Simulation summary

According to DFT-HSE06, rhombohedral B4C (R-3m) has a θ_Debye of 1471 K. Measurements on it find a Debye temperature of 1480 K (polycrystal, from elastic constants, ultrasonic pulse-echo overlap). According to r²SCAN0, rock-salt NaF (Fm-3m) has a θ_Debye of 514 K. Experiment gives it a Debye temperature of 492 K (NaCl structure, 298 K, from elastic constants).